First-principles data

ordered WS₁.₅Se₀.₅ [P-6m2]; HSE06@PBE; calculated energy gap: 0.98 eV
In₄AlGaAs₄Sb₂ [P3m1], -0.8% uniaxial strain along [1-100]; DFT (LDA); calculated energy gap: 0.00 eV
AgTaO₃ [Pm-3m], on the lattice of KTaO3; GW (G0W0 from PBE); calculated energy gap: 2.53 eV
antifluorite Mg₂Pb, on the lattice of Mg2Sn; DFT (LDA); calculated energy gap: 0.00 eV
h-BN; r2SCAN+rVV10; calculated energy gap: 4.13 eV [observed: band gap = 5.95 eV (hexagonal, single crystal, direct)]
Zr₃VO₈ [Pm-3m]; DFT-HSE06; calculated energy gap: 0.00 eV
chalcopyrite ZnGeP₂ [I-42d]; RPBE; calculated energy gap: 1.30 eV [observed: band gap = 2.2 eV (chalcopyrite, 298 K)]
WNi₂Al [Fm-3m], at 8 GPa; DFT-PBE; calculated energy gap: 0.00 eV
CsRbPdIBr₅ [Imm2], +4.5% shear strain between [010] and [100]; HSE06@PBE; calculated energy gap: 0.99 eV
Ba2ZrSnO6 [P4/mmm], +1% uniaxial strain along [100], other dimensions held; DFT-PBEsol; calculated energy gap: 2.26 eV [observed: unstrained BaZr0.5Sn0.5O3 (alloy, Pm-3m): band gap = 4.2 eV (UV-vis diffuse reflectance at room temperature)]
Ba2ZrPbO6 [I4/m]; DFT-HSE06; calculated energy gap: 3.67 eV
RbPF6 [R-3]; GW (G0W0 from PBE); calculated energy gap: 12.20 eV
Zn₃As₂ [Ia-3], +2% biaxial strain in the (001) plane, other dimensions held; PBE+D3(BJ); calculated energy gap: 0.00 eV [observed: unstrained Zn3As2 (tetragonal): band gap = 0.93 eV (300 K)]
ZrSnS₄ [P-3m1]; LDA (VWN); calculated energy gap: 0.60 eV
gamma-WO₃, +0.8% uniaxial strain along [001]; HSE06@PBE (remark: doubtful: the cells may differ in a second way, such as a distortion that only some of them made, so their differences needn't come from the stated change); calculated energy gap: 2.74 eV [observed: WO3 (P21/c): band gap = 2.7 eV (n-type)]
Pt₂Ru₃ [I4/mmm], +1.6% biaxial strain in the (001) plane; DFT-PBE; calculated energy gap: 0.00 eV